DFT results

When KBrF4 (I4/mcm) is calculated with PBE0, the E_f is -1.64 eV/atom. When it is measured, the formation enthalpy is -967.4 kJ/mol (quoted from Shagalov's 2010 dissertation).
We ran HSE06 on Tl₂CrCl₄ (I4/mmm, no. 139) and found that its calculated minimum direct band gap is 1.87 eV.
We ran G0W0 with the Wannier-Mott model (from r²SCAN) on Ga4SeS5 (Pmm2) (remark: with the binding by the Wannier-Mott model) and found that its calculated optical energy gap from BSE on top of G0W0 is 2.22 eV.
We ran r²SCAN on Nb₆Ni₈Be₁₅ (Fm3̄m, no. 225) and found that its magnetization M is 0.00 μB/atom.
We ran GGA-PBE on Ca₂Hf₃Zr₂O₁₂ (P1̄, no. 2) and found that its density ρ is 6.74 g/cm3, its decomposition energy ΔE_d (compound minus competing phases) is 23 meV per atom and its cohesion energy is 7.20 eV/atom.
We ran a test of r²SCAN+rVV10's magnetic order (no splitting calculated) on double perovskite Ca₂CoTeO₆ and found that its HSE06 mean altermagnetic band splitting is 0.000 eV.
We ran r²SCAN on Ca2VWO6 (P21/c) and found that its density ρ is 5.92 g/cm3, its decomposition energy ΔE_d (compound minus competing phases) is -17 meV per atom and its cohesion energy is 6.29 eV/atom.
When Nb₂CAs MAX phase (P6₃/mmc, no. 194) is calculated with GGA-PBE, the density ρ is 7.84 g/cm3, the decomposition energy ΔE_d (compound minus competing phases) is -36 meV per atom, the cohesion energy is 6.87 eV/atom and the DOS at the Fermi level is 0.38 per eV per atom. In experiments on it, the density is 8.05 g/cm³.
We ran vdW-DF-cx on Bi₂Ge₂PoTe₄ (P3m1, no. 156) and found that its E_f is -0.14 eV/atom.
When CaTiMoO₅ (Pmn2₁, no. 31) is calculated with r²SCAN, the density ρ is 4.16 g/cm3, the decomposition energy ΔE_d (compound minus competing phases) is 183 meV per atom and the cohesion energy is 6.09 eV/atom.
When KLaHf₂O₆ (I4̄2m, no. 121) is calculated with r²SCAN, the density ρ is 7.69 g/cm3, the decomposition energy ΔE_d (compound minus competing phases) is -2 meV per atom and the cohesion energy is 6.98 eV/atom.
When SrSeO4 (P21/c) is calculated with G0W0@r²SCAN, before the exciton, the calculated QP gap E_g (G₀W₀, no e–h interaction) is 7.38 eV.